DFT results

[DFT-LDA] calcite-type gallium borate, using the IrBO3 cell parameters: calculated direct band gap = 3.782 eV
[GLLB-SC] rock-salt calcium oxide, (110) in-plane biaxial strain of -3.6%, no out-of-plane cell relaxation: calculated direct band gap = 7.381 eV; vs measured: unstrained CaO (NaCl structure, Fm-3m): smallest direct gap 6.88 eV (2 K, at X)
[sX-LDA] trigonal AlSbSiS (P3m1): calculated direct band gap = 1.042 eV
[GLLB-SC] Ca3PbSe4 (P4/mmm): calculated direct band gap = 1.956 eV
[GW (G₀W₀@r2SCAN)] monoclinic Sn3HfSSe7 (Cm), [010] axis strained uniaxially by +0.5%: calculated direct band gap = 1.107 eV
[HSE06@PBE] Hg2SO4 (P2/c): calculated direct band gap = 4.072 eV
[HSE06+D3(BJ)] hexagonal phosphorus trifluoride (PF3) (P6_3), at 1 gigapascals: calculated direct band gap = 7.522 eV
[WC] chalcopyrite silver aluminum selenide: calculated direct band gap = 1.035 eV; vs measured: band gap 2.5 eV
[HSE06+D3] trigonal Bi5SbS4Te5 (P3m1): calculated direct band gap = 0.594 eV
[WC] tetragonal LuScCu2O2Se2 (P4mm): calculated direct band gap = 1.198 eV
[HSE06+D3] monoclinic Ti2Br3ClI2 (Pm), shear strain of +1.5% between the [001] and [010] directions: calculated direct band gap = 1.595 eV, total energy per atom referenced to zero strain = 0.070 meV atom⁻¹, τ = 0.055 GPa
[HSE] cubic LiNbFeSn (F-43m): calculated direct band gap = 1.812 eV